tetragonal PtS by LAK → unit-cell parameter a 3.557 Å, cell length c 6.146 Å [experiment: a = 3.47, c = 6.11 Å (X-ray powder diffraction)]
CeCu2Si2 in I4/mmm by GGA-PBE → unit-cell parameter a 4.084 Å, cell length c 9.835 Å [experiment: a = 4.103, c = 9.926 Å (ThCr2Si2 type, polycrystal, cast sample, <200 ppm Fe, X-ray Guinier powder)]
Pb7O7BBr3 in C2/c by RPBE (remark: it relaxed far from the starting structure) → unit-cell parameter a 17.698 Å, unit-cell parameter b 9.260 Å, cell length c 23.003 Å, β 99.45 deg
ZnEuGeS4 in Fddd by r²SCAN → unit-cell parameter a 12.191 Å, unit-cell parameter b 20.428 Å, cell length c 20.531 Å [experiment: a = 12.234, b = 20.398, c = 20.682 Å (296 K, diffraction, on the paper's own axes)]
K2O2 in Cmce by rVV10 → unit-cell parameter a 6.744 Å, unit-cell parameter b 6.970 Å, cell length c 6.452 Å [experiment: a = 6.736, b = 7.001, c = 6.479 Å (diffraction, on the paper's own axes)]
cubic Rb2TeBr6 by PBE0 → unit-cell parameter a 10.993 Å [experiment: a = 10.774 Å (synchrotron powder X-ray diffraction)]
rock-salt ZrC by vdW-DF2 → unit-cell parameter a 4.792 Å [experiment: a = 4.698 Å (face-centred cubic)]
spinel V2CuS4 by optB86b-vdW → unit-cell parameter a 9.772 Å [experiment: a = 9.824 Å (spinel)]
Co3CeB2 in P6/mmm by PBE+D3 → unit-cell parameter a 4.991 Å, cell length c 2.988 Å [experiment: a = 5.061 Å (298 K)]
InTlP2Se6 in P-1 by revTPSS → unit-cell parameter a 6.492 Å, unit-cell parameter b 7.777 Å, cell length c 12.200 Å, unit-cell parameter α 101.75 deg, β 93.55 deg, unit cell angle ∠(a, b) 111.70 deg
millerite (NiS) by r2SCANh → unit-cell parameter a 9.773 Å, cell length c 3.161 Å [experiment: a = 9.607, c = 3.143 Å (millerite)]
Th3Si2 in P4/mbm by vdW-DF2 → unit-cell parameter a 8.066 Å, cell length c 4.265 Å [experiment: a = 7.835, c = 4.154 Å (tetragonal)]
Th7Rh3 in P63mc by GGA-PBE → unit-cell parameter a 10.030 Å, cell length c 6.298 Å [experiment: a = 10.028, c = 6.293 Å (diffraction)]
Ag2GeS3 in Cmc21 by OFR2 → unit-cell parameter a 11.680 Å, unit-cell parameter b 6.980 Å, cell length c 6.442 Å [experiment: a = 11.791, b = 7.079, c = 6.344 Å (diffraction, on the paper's own axes)]
Cs2AgVS4 in Fddd by GGA-PBE → unit-cell parameter a 5.861 Å, unit-cell parameter b 14.379 Å, cell length c 24.881 Å [experiment: a = 5.846, b = 13.943, c = 24.241 Å (on the paper's own axes)]
Mg7Si4O14(OH)2 in C2 by MS2 → unit-cell parameter a 10.187 Å, unit-cell parameter b 11.579 Å, cell length c 5.657 Å, β 126.41 deg
CsTmZnTe3 in Cmcm by LAK → unit-cell parameter a 4.456 Å, unit-cell parameter b 17.207 Å, cell length c 11.771 Å [experiment: a = 4.347, b = 16.712, c = 11.516 Å (153 K, diffraction, on the paper's own axes)]
In3Pd2 in P-3m1 by PBE0 → unit-cell parameter a 4.566 Å, cell length c 5.541 Å [experiment: a = 4.53, c = 5.5 Å (D5_13 type)]
cubic SrF2 by MS2 → unit-cell parameter a 5.790 Å [experiment: a = 5.81 Å (fluorite)]
chalcopyrite SnCdAs2 in I-42d by RPBE → unit-cell parameter a 6.291 Å, cell length c 12.312 Å [experiment: a = 6.092 Å (chalcopyrite, X-ray diffraction)]
bcc K by vdW-DF-cx → unit-cell parameter a 5.295 Å [experiment: a = 5.333 Å (bcc, 293 K)]
TiBi12O20 in I23 by r²SCAN → unit-cell parameter a 10.221 Å [experiment: a = 10.174 Å (sillenite, single crystal)]
LaCu2 in P6/mmm by HSE06 → unit-cell parameter a 4.367 Å, cell length c 3.854 Å [experiment: a = 4.346, c = 3.807 Å (AlB2 type, X-ray powder diffraction)]
ilmenite FeTiO3 in R-3 by LDA → unit-cell parameter a 4.966 Å, cell length c 13.698 Å [experiment: a = 5.09, c = 14.06 Å (E2_2)]